Calculated properties

Calculations on the InSeO3F (001) surface in No. 2 (13.1 Å thick) with DFT-HSE06 yield a calculated smallest direct gap of 5.196 eV.
Measurements on YbNiSb (F-43m) find a = 6.238 Å (diffraction). With DFT-PBEsol, we obtain for half-Heusler YbNiSb a lattice constant a of 6.261 Å.
With r2SCAN+rVV10, we obtain for Ga substituting for Mg (4-fold site) in Mg3Nb6O11 in P-3m1 (1 in 6) a substitution energy of 3.0 eV.
Calculations on the (001) surface of MnAu2Sn6 in Immm (14.3 Å film) with DFT-HSE06 yield a calculated band gap of 0.0 eV.
With PET-OMat-S (machine-learned potential), we obtain for Ag2GeTe3 in No. 36 (remark: without LO-TO splitting) a top optical phonon of 213 cm-1.
Calculations on a neutral Nb vacancy (site 1 of 3) in Nb5Ru in P4/mmm (24-atom cell, Nb-rich) with DFT-r2SCAN yield a defect formation energy of 3.3 eV.
Calculations on Hf substituting for Zr (8-fold site) in Zr5Ir3 in P63/mcm (1 in 20) with DFT-r2SCAN yield a density of states within about 0.4 eV of the Fermi level of 0.820 states/eV per atom.
With HSE12s, we obtain for the (100) surface of Cs2PtH4 in P42/mnm (15.2 Å film) a calculated band gap of 4.0 eV.
Calculations on the (100) surface of LaPdCuSn2 in P4/nmm (9.0 Å film) with rev-vdW-DF2 (remark: doubtful: it includes the strain energy of another functional's geometry) yield a surface energy of 1.0 J/m2.
Calculations on a neutral tellurium-site vacancy in Rb2Li2ZrTe4 in No. 5 (36-atom host supercell, chemical potentials taken from the elemental phases) with DFT-r2SCAN yield a defect formation energy of 3.9 eV.
Calculations on the Fe5Ge (11-20) surface in No. 164 (8.0 Å thick) with DFT-r2SCAN yield a surface energy of 2.0 J/m2.
With r2SCAN+D3(BJ)-ATM, we obtain for arsenic replacing silicon (site 2 of 2) in CaSi3 in No. 139 (1 out of 48) a substitution energy of -0.4 eV.
Calculations on MoWTl2O8 in No. 71 with DFT-r2SCAN yield an energy of formation of -1.5 eV/atom.
Calculations on chromium replacing hafnium in NaCl-type HfC (1 out of 16) with DFT-HSE06 yield a density of states within about 0.4 eV of the Fermi level of 0.133 states/eV per atom, a spin polarisation near the Fermi level of 19.99 % and a largest spin moment on one atom of 2.690 μB.
With DD-r2SCANH, we obtain for AgCdAlTe3 in No. 8 a calculated widest gap near the Fermi level of 1.594 eV and a calculated gap between filled and empty levels of 1.594 eV.
Calculations on the (110) surface of Mg2ZnN2 in I4/mmm (6.6 Å film) with DFT-HSE06 yield a calculated band gap of 1.9 eV.